At the revTPSS level, rhombohedral RbCrS2 (R3m, no. 160) (ε_biax = +2% in the (10-10) plane) shows a highest spin magnetic moment among all atomic sites of 3.012 μB.
According to HSE, MnNiPdO6 (P312) has a highest spin magnetic moment among all atomic sites of 2.978 μB.
At the M06-SX level, MoIn2SbO8 (Cmmm) (remark: not the ground state) shows a highest spin magnetic moment among all atomic sites of 0.905 μB.
According to HSE, rhombohedral BeMn3Se4 (R3m, no. 160) (in the BeZn3Se4 lattice) has a highest spin magnetic moment among all atomic sites of 4.514 μB.
In the lab, MoF3 (R-3c) shows an ordered moment of 3 μB (rhombohedral VF3 type, for Mo, approximate, neutron diffraction). According to r2SCAN+rVV10, MoF3 (R-3c) (remark: not the ground state; doubtful: it relaxed to a cell whose proportions differ from the given one's by over 8%) has a highest spin magnetic moment among all atomic sites of 2.011 μB.
At the r²SCAN level, Ba2V3O9 (P21) (+0.75% uniaxial strain along [001]) shows a highest spin magnetic moment among all atomic sites of 0.769 μB.
According to r²SCAN, rhombohedral FrOsF6 (R-3m, no. 166) (ε_biax = -1% in the (10-10) plane) has a highest spin magnetic moment among all atomic sites of 1.674 μB, a total energy per atom referenced to zero strain of 0.388 meV/atom and a mean biaxial stress (tension positive) of -0.295 GPa.
At the HSE12 level, monoclinic Mg2VO4 (C2/m, no. 12) shows a highest spin magnetic moment among all atomic sites of 0.858 μB.
At the r2SCAN+rVV10 level, rhombohedral Ba3NiO4 (R-3c, no. 167) ([11-20] axis strained uniaxially by +2.4%) shows a highest spin magnetic moment among all atomic sites of 1.377 μB.
At the GGA-PBEsol level, Sr2Mn2OTe2F2 (I4/mmm) (-1% uniaxial strain along [110]) shows a highest spin magnetic moment among all atomic sites of 3.738 μB, a total energy per atom referenced to zero strain of 0.510 meV/atom and an applied uniaxial stress (σ > 0 for tension) of -0.831 GPa.
According to HISS, triclinic MnCr2Se4 (P-1, no. 2) (ε_biax = -3% in the (001) plane) (remark: doubtful) has a highest spin magnetic moment among all atomic sites of 4.594 μB, a total energy per atom referenced to zero strain of 17.74 meV/atom and a mean biaxial stress (tension positive) of -4.713 GPa.
According to GGA-PBEsol, rhombohedral TiV2MoO6 (R3, no. 146) (ε_biax = -2.4% in the (11-20) plane) has a highest spin magnetic moment among all atomic sites of 1.235 μB, a total energy per atom referenced to zero strain of 6.996 meV/atom and a mean biaxial stress (tension positive) of -4.213 GPa.
According to HISS, tetragonal Pb2Fe2OS2F2 (I4/mmm, no. 139) has a highest spin magnetic moment among all atomic sites of 3.506 μB.
According to r2SCAN+D3(BJ), orthorhombic Rb2VCl3F (Immm, no. 71) (+2.4% [001] uniaxial strain, lateral dimensions fixed) (remark: not the ground state) has a highest spin magnetic moment among all atomic sites of 2.401 μB, a total energy per atom referenced to zero strain of 2.409 meV/atom and an applied uniaxial stress (σ > 0 for tension) of 1.218 GPa.
At the HSE level, Ca4MnFeN4 (Cm) (remark: not the ground state) shows a highest spin magnetic moment among all atomic sites of 2.676 μB.
According to r2SCAN+rVV10, cubic NaMoIn2F6 (Fm-3m, no. 225) has a highest spin magnetic moment among all atomic sites of 1.954 μB.
According to TASK, Fe2BiNbO6 (R3) has a highest spin magnetic moment among all atomic sites of 3.798 μB.
At the GGA-PBEsol level, tetragonal Sc2CrAuC (P4/mmm, no. 123) (at a pressure of 4 GPa) (remark: doubtful: differences from other cells or methods may come from unequal k-meshes, smearings or other settings) shows a highest spin magnetic moment among all atomic sites of 1.342 μB.
In the lab, unstrained GeCu2O4 (I41/amd) shows an ordered moment of 0.89 μB (for Cu, 2 K, neutron powder diffraction). At the LDA level, orthorhombic GeCu2O4 (Fddd, no. 70) (+2% biaxial strain in (110), no Poisson relaxation) shows a highest spin magnetic moment among all atomic sites of 0.000 μB.
According to HSE, tetragonal MgNiO2 (P4/mmm, no. 123) has a highest spin magnetic moment among all atomic sites of 1.758 μB.
At the BEEF-vdW level, trigonal SrRuTeO6 (P312, no. 149) ([0001] axis strained uniaxially by -1.6%) shows a highest spin magnetic moment among all atomic sites of 1.473 μB, a total energy per atom referenced to zero strain of 1.229 meV/atom and an applied uniaxial stress (σ > 0 for tension) of -1.386 GPa.
At the r2SCAN+D3(BJ) level, trigonal LiRuF6 (P312, no. 149) (ε_biax = +3% in the (11-20) plane) shows a highest spin magnetic moment among all atomic sites of 1.833 μB, a total energy per atom referenced to zero strain of 4.588 meV/atom and a mean biaxial stress (tension positive) of 1.992 GPa.
According to HSE, perovskite GdScO3 has a highest spin magnetic moment among all atomic sites of 6.931 μB.
Experiment gives RbFeSe2 (C2/c) an ordered moment of 2.66 μB (for Fe, moment perpendicular to chain). According to HISS, tetragonal RbFeSe2 (I-4m2, no. 119) (remark: not the ground state; doubtful: the cell isn't fully relaxed) has a highest spin magnetic moment among all atomic sites of 4.063 μB.
According to PBEsol+SOC, Ni7Cu (Fm-3m) (on the lattice of Pd7Cu) has a highest spin magnetic moment among all atomic sites of 0.755 μB and a largest absolute orbital contribution to an atom's magnetic moment of 0.092 μB.
At the GGA-PBEsol level, rhombohedral Ce6IrO12 (R-3, no. 148) (remark: doubtful) shows a highest spin magnetic moment among all atomic sites of 0.459 μB.
According to HSE, trigonal ZrMn2O6 (P-31m, no. 162) (at a pressure of 5 GPa) (remark: not the ground state) has a highest spin magnetic moment among all atomic sites of 2.688 μB.
According to LDA, orthorhombic Sc4LiCu (Cmmm, no. 65) (remark: doubtful: a missing or small moment may come from starting with too little spin, or none) has a highest spin magnetic moment among all atomic sites of 0.000 μB.
According to GGA-PBEsol, FeCoSn3Si (C2) (remark: doubtful) has a highest spin magnetic moment among all atomic sites of 0.801 μB.
At the TPSSh level, monoclinic NaCrTiS4 (Cm, no. 8) shows a highest spin magnetic moment among all atomic sites of 2.921 μB.
According to GGA-PBEsol, tetragonal Ag2MnGeS4 (I-4, no. 82) has a highest spin magnetic moment among all atomic sites of 3.984 μB.
At the rMS-RPBEl level, monoclinic VH4O2Br2 (C2/m, no. 12) (remark: not the ground state) shows a highest spin magnetic moment among all atomic sites of 2.691 μB.